Computed values

- lead tantalum vanadium sulfide (PbTaVS6), sheet: r2SCAN meta-GGA computed band gap 0.61 eV
- monoclinic Nb-Mo-Ir-Co compound NbMoIr3Co3 [Pm]: GGA-PBE mean distance from the Nb site to its 12 nearest neighbours 2.686 Å
- VSeTe, sheet, +2% uniaxial strain along a shortest lattice vector: GGA-PBEsol (remark: doubtful: the gap is so narrow that the bands may be inverted) hole mass (harmonic mean over directions) 0.960 m_e
- hcp Ni [P63/mmc]: CHGNet 0.3.0 (machine-learned potential) lowest optical phonon at the zone centre (negative if imaginary) 157.0 cm⁻¹
- BaSc2TiO6 [R32], at 5 GPa: rigid-ion Morse (force field) volume 12.7 Å³/atom
- monoclinic HfZrSi2O8 [Pm]: GGA-PBE (remark: doubtful) hole mass (harmonic mean over directions) 2.623 m_e
- baddeleyite-type hafnium oxide: GW (G₀W₀@PBEsol) computed band gap 5.75 eV; vs expt.: band gap 6.0 eV (monoclinic, approximate)
- tetragonal ordered Sc0.6Ga0.4N [I4/mmm]: GGA-PBEsol density 5.386 g/cm³, mean distance to the nearest neighbour 2.165 Å, lattice constant a 3.111 Å, lattice constant c 21.93 Å, mean distance from the Ga site to its 6 nearest neighbours 2.192 Å
- cubic barium strontium iron hydride (BaSrFeH6) [F-43m]: DFT-LDA formation energy -0.65 eV/atom
- cubic Ga-Pb compound Ga3Pb [Pm-3m]: GGA-PBE density 7.577 g/cm³, mean distance to the nearest neighbour 3.183 Å, lattice constant a 4.502 Å, mean distance from the Pb site to its 12 nearest neighbours 3.183 Å
- trigonal InScNP [P3m1], ε_biax = +2.25% in the (0001) plane: WC computed band gap 0.83 eV
- trigonal InGa3N3As [P3m1]: GGA-PBE density of states within about 0.2 eV of the Fermi level 0.118 states/eV per atom
- 1T-platinum diselenide: PBE+D3(BJ) volume 19.8 Å³/atom; vs expt.: volume 20.18 Å³/atom (diffraction)
- rhombohedral yttrium scandium gallium nitride (Y2Sc2GaN5) [R3m]: GGA-PBEsol volume 12.1 Å³/atom
- tetragonal ordered ZnS0.5Se0.5 [P-4m2]: CHGNet 0.3.0+D3(BJ) (machine-learned potential) (remark: without LO-TO splitting) highest zone-center phonon frequency 266 cm-1
- monoclinic indium gallium aluminum phosphide (InGa2AlP4) [Cm]: SevenNet-0 (machine-learned potential) volume 22.1 Å³/atom
- cubic indium monofluoride [Fm-3m]: DFT-LDA mean electron effective mass 0.15 m_e
- orthorhombic SrHgAsBr [Pmm2]: GGA-PBE (remark: without LO-TO splitting) highest zone-center phonon frequency 213 cm-1
- tetragonal strontium zirconium titanium oxide (Sr2ZrTiO6) [I4/m], ε_biax = -3% in the (110) plane: PET-OMat-S (machine-learned potential) energy relative to the unstrained cell 27.64 meV/atom, mean in-plane stress, positive in tension -11.75 GPa
- MgZnO2 [P3m1]: GGA-PBEsol (remark: without LO-TO splitting) highest zone-center phonon frequency 535 cm-1
- SiGe [R3]: GGA-PBE (remark: doubtful) elastic constant C44 51.45 GPa, Poisson's ratio (Hill average) 0.194, Vickers hardness (empirical estimate) 7.812 GPa, longitudinal speed of sound in a polycrystal 5.677 km/s, transverse speed of sound in a polycrystal 3.497 km/s, elastic Debye temperature 424.8 K
- trigonal ordered Ge0.75Sn0.25 [P-3m1], ε_biax = -0.8% in the (0001) plane: SevenNet-l3i5 (machine-learned potential) energy relative to the unstrained cell 0.906 meV/atom, mean in-plane stress, positive in tension -0.656 GPa
- orthorhombic zinc metasilicate [Imm2]: GGA-PBEsol volume 8.7 Å³/atom; vs expt.: ZnSiO3 (C2/c): volume 11.05 Å³/atom (diffraction)
- perovskite lanthanum scandate, +2% (001) biaxial strain, out-of-plane dimension fixed: GGA-PBEsol hole mass (harmonic mean over directions) 1.508 m_e, energy relative to the unstrained cell 10.84 meV/atom, mean in-plane stress, positive in tension 6.706 GPa
- Ge7Si3 [Imm2]: GGA-PBEsol formation energy 0.02 eV/atom
- cubic silver aluminum selenide (AgAl5Se8) [F-43m]: HSE06@PBE computed smallest direct gap 1.351 eV
- cubic perovskite calcium hafnate [Pm-3m]: rSCAN computed band gap 4.04 eV
- orthorhombic ordered Hf0.25Zr0.75O2 [Pmm2], [001] axis strained uniaxially by -1.2%: GGA-PBEsol lattice constant a 3.583 Å, lattice constant b 7.165 Å, lattice constant c 5.102 Å, density 7.354 g/cm³, mean distance to the nearest neighbour 2.075 Å, shortest distance from O to its first shell of neighbours 2.067 Å
- tetragonal PbHgSSe [P4/mmm]: PET-OMat-S (machine-learned potential) (remark: without LO-TO splitting) highest zone-center phonon frequency 112 cm-1
- 10H-ZnS [P63mc], started as P63mc (form 1): PET-OMat-S+D3(BJ) (machine-learned potential) volume 19.5 Å³/atom; vs expt.: volume 19.76 Å³/atom (10-layer polytype, diffraction)
- HfZrO4 [P4/mmm]: GGA-PBEsol static dielectric constant 36.8; vs expt.: Hf0.5Zr0.5O2 (alloy, mixed orthorhombic/tetragonal): static permittivity 61 (298 K, 10 nm ALD film, oxygen-deficient (0.1 s ozone dose), 1 kHz, zero bias, small-signal capacitance)
- CrMoB8 [C2/m], +1% biaxial strain in the (010) plane: GGA-PBEsol computed band gap 0.00 eV